First-principles data

Crystal	Symmetry	Case	Theory	Remark	Result	lab value
triclinic CrGaSe₃	P1̄, #2	Ge substituting for Ga, 1 in 6	HSE06	doubtful: the moment doesn't fit the electron count, so bands are partly filled on this k-mesh	calculated largest E_g near the Fermi energy 0.368 eV; calculated HOMO-LUMO gap 0.000 eV; net spin magnetization integrated over the cell 18 Bohr magnetons; maximum site-projected spin moment 3.175 Bohr magnetons	-
monoclinic YCuSe₂	P2₁/c, #14	In substituting for Y, 1 in 8	PBEsol	-	calculated largest E_g near the Fermi energy 0.488 eV; calculated HOMO-LUMO gap 0.488 eV	-
rhombohedral CdZn₃Sn₂O₈	R3̄m, #166	neutral Zn on the Sn site, 28-atom cell	HSE06	doubtful	calculated largest E_g near the Fermi energy 0.937 eV	-
Rb2LiRhH6	P-3m1	neutral Rh vacancy, 60-atom cell	LDA	-	calculated largest E_g near the Fermi energy 1.832 eV; calculated HOMO-LUMO gap 0.000 eV	-
monoclinic tin niobate	C2/c, #15	Zr substituting for Nb, 25% Zr	PBEsol	doubtful: the moment doesn't fit the electron count, so bands are partly filled on this k-mesh	calculated largest E_g near the Fermi energy 1.302 eV; calculated HOMO-LUMO gap 0.000 eV	undoped SnNb2O6 (C2/c): optical gap = 2.33 eV (roughly, with about 2.45 eV in most powders from a flux, at an unstated temperature, by diffuse reflectance)
tetragonal ScGa₂AlN₄	P4̄m2, #115	neutral Sc on the Al site, 32-atom cell	HSE06	-	calculated largest E_g near the Fermi energy 3.638 eV; calculated HOMO-LUMO gap 3.638 eV	-
K2SrBe2F8	R-3m	-	HISS	-	calculated largest E_g near the Fermi energy 10.80 eV; calculated HOMO-LUMO gap 10.80 eV	-
rhombohedral strontium orthovanadate	R3̄m, #166	As substituting for vanadium, 1 in 4	PBEsol	-	calculated largest E_g near the Fermi energy 3.747 eV; calculated HOMO-LUMO gap 3.747 eV	undoped Sr3V2O8 (rhombohedral, R-3m): optical gap = 3.85 eV (fundamental absorption boundary, optical absorption)
trigonal CsRbZn₂P₂	P3̄m1, #164	-	HSE06	-	calculated largest E_g near the Fermi energy 1.256 eV; calculated HOMO-LUMO gap 1.256 eV	-
K3MoO3F3	R3	-	M06	-	calculated largest E_g near the Fermi energy 6.520 eV; calculated HOMO-LUMO gap 6.520 eV	-
tetragonal BaAg₂SiSe₄	I4̄2m, #121	Cd substituting for Ag, 25% Cd	LDA	-	calculated largest E_g near the Fermi energy 0.281 eV; calculated HOMO-LUMO gap 0.000 eV	undoped BaAg2SiSe4 (tetragonal, I-42m): band gap = 1.83 eV
triclinic AgSe₂O₅	P1̄, #2	-	rVV10	-	calculated largest E_g near the Fermi energy 1.528 eV; calculated HOMO-LUMO gap 0.000 eV	-
triclinic AuSiAs	P1, #1	Bi substituting for Si (site 2 of 2), 1 in 12	HSE06	-	calculated largest E_g near the Fermi energy 0.546 eV; calculated HOMO-LUMO gap 0.000 eV	-
monoclinic MgZn₃Si₂O₈	C2, #5	neutral missing Zn atom (site 2 of 2), 28-atom cell	r2SCANh	-	calculated largest E_g near the Fermi energy 4.014 eV; net spin magnetization integrated over the cell 2 Bohr magnetons; maximum site-projected spin moment 0.386 Bohr magnetons	-
orthorhombic TlHgCl₃	Pnma, #62	Pb substituting for Tl, 1 in 8	r²SCAN	-	calculated largest E_g near the Fermi energy 1.996 eV; calculated HOMO-LUMO gap 0.000 eV	undoped TlHgCl3 (Pnma): band gap = 2.74 eV (single crystal, 292 K, optical absorption edge)
orthorhombic Zn₃STe₂	C222, #21	-	HSE06	-	calculated largest E_g near the Fermi energy 1.199 eV; calculated HOMO-LUMO gap 1.199 eV	-
rhombohedral Mo₃Te₄	R3̄, #148	-	HSE12s	-	calculated largest E_g near the Fermi energy 1.094 eV	band gap = 0 eV (hR15, a metal, no gap)
triclinic In₂Ga₂Se₃Te	P1, #1	Hg substituting for Ga (next to 1 Ga and 3 Se), 1 in 8	HSE06+D3(BJ)	-	calculated largest E_g near the Fermi energy 0.946 eV; calculated HOMO-LUMO gap 0.000 eV	-
rhombohedral lanthanum aluminate	R3̄c, #167	-	HSE12s	-	calculated largest E_g near the Fermi energy 5.759 eV; calculated HOMO-LUMO gap 5.759 eV	band gap = 5.6 eV (perovskite)
orthorhombic MgCu₂SiS₄	Pmn2₁, #31	Te substituting for Mg, 1 in 4	HSE06	-	calculated largest E_g near the Fermi energy 1.975 eV; calculated HOMO-LUMO gap 1.975 eV	undoped MgCu2SiS4 (Pmn21): band gap = 3.2 eV (powder, UV/Vis/NIR diffuse reflectance)
tetragonal Na₂MnSiSe₄	P4̄, #81	neutral missing Si atom, 32-atom cell	evGW0@r2SCAN	-	calculated largest E_g near the Fermi energy 1.908 eV	-
monoclinic lead cobalt tungstate	C2/m, #12	Fe substituting for Co, 1 in 4	SOGGA	not the ground state; doubtful	calculated largest E_g near the Fermi energy 0.595 eV	-
rhombohedral Mg₂ScVO₆	R3, #146	neutral missing Sc atom, 40-atom cell	DD-RSH-CAM	-	calculated largest E_g near the Fermi energy 3.656 eV; calculated HOMO-LUMO gap 3.656 eV; net spin magnetization integrated over the cell 3 Bohr magnetons; maximum site-projected spin moment 0.712 Bohr magnetons	-
monoclinic CdZnSeTe	Cc, #9	-	PBEsol0	-	calculated largest E_g near the Fermi energy 2.419 eV; calculated HOMO-LUMO gap 2.419 eV	-
tetragonal BeZnTe₂	P4̄m2, #115	neutral Be on the Te site, 32-atom cell	HSE06	-	calculated largest E_g near the Fermi energy 0.800 eV; calculated HOMO-LUMO gap 0.800 eV; net spin magnetization integrated over the cell 2 Bohr magnetons; maximum site-projected spin moment 0.435 Bohr magnetons	-
tetragonal MnZnCr₄S₈	I4̄m2, #119	-	LDA	-	calculated largest E_g near the Fermi energy 0.211 eV; calculated HOMO-LUMO gap 0.211 eV	-
monoclinic Be₂Si₂P₃As	C2, #5	Ge substituting for Si, 1 in 16	PBEsol	doubtful: the cell isn't fully relaxed	calculated largest E_g near the Fermi energy 0.806 eV; calculated HOMO-LUMO gap 0.806 eV	-
brownmillerite Sr2In2O5	Ima2	-	GW (G0W0 from r2SCAN)	-	calculated largest E_g near the Fermi energy 2.106 eV; calculated HOMO-LUMO gap 2.106 eV	-
orthorhombic Ga₄AlPSb₄	Imm2, #44	neutral Sb on the Ga site (site 4 of 4), 30-atom cell	DD-RSH-CAM+SOC	-	calculated largest E_g near the Fermi energy 0.498 eV; calculated HOMO-LUMO gap 0.498 eV	-
tetragonal Pd₃NiS₄	P4₂/m, #84	neutral missing S atom, 32-atom cell	HSE06	-	calculated largest E_g near the Fermi energy 0.450 eV; calculated HOMO-LUMO gap 0.450 eV	-
monoclinic In₄Ga₂PAs₅	Pm, #6	Ge substituting for Ga (site 1 of 2), 12.5% Ge	HSE06	-	calculated largest E_g near the Fermi energy 0.453 eV; calculated HOMO-LUMO gap 0.000 eV	-
CoSb2-type rhodium diphosphide	-	-	r²SCAN	-	calculated largest E_g near the Fermi energy 0.466 eV; calculated HOMO-LUMO gap 0.466 eV	optical gap = 1.0 eV (powder, 298 K, approximate, diffuse reflectance)